Simulation summary

- LaTaO₄ [P2₁/c]: HSE06 calculated smallest valence-to-conduction band gap at the same k-point 4.248 eV
- Tl2Al2SSe3 [P3m1], -1.6% uniaxial strain along [1-100]: r2SCAN+rVV10 calculated smallest valence-to-conduction band gap at the same k-point 1.087 eV
- TiSi2GeO8 [P-1], at 12 GPa: r2SCANh calculated smallest valence-to-conduction band gap at the same k-point 3.189 eV
- α-Li₃N, +1.5% isotropic strain within the (101̄0) plane: PBE0 calculated smallest valence-to-conduction band gap at the same k-point 2.820 eV
- CdZnSSe [P3m1]: r²SCAN calculated smallest valence-to-conduction band gap at the same k-point 1.695 eV; vs observed: Cd0.5Zn0.5S0.5Se0.5 (wurtzite, P63mc): band gap = 2.43 eV (film, 300 K, optical transmission)
- GeBi₂STe₃, 2D slab: HSE06 calculated smallest valence-to-conduction band gap at the same k-point 0.719 eV
- Pb2HfSnO6 [P4/mmm], at 5 GPa: LDA calculated smallest valence-to-conduction band gap at the same k-point 2.433 eV
- trigonal Se [P3₁21]: PBEsol calculated smallest valence-to-conduction band gap at the same k-point 1.100 eV; vs observed: smallest direct gap = 1.95 eV (at an unstated temperature)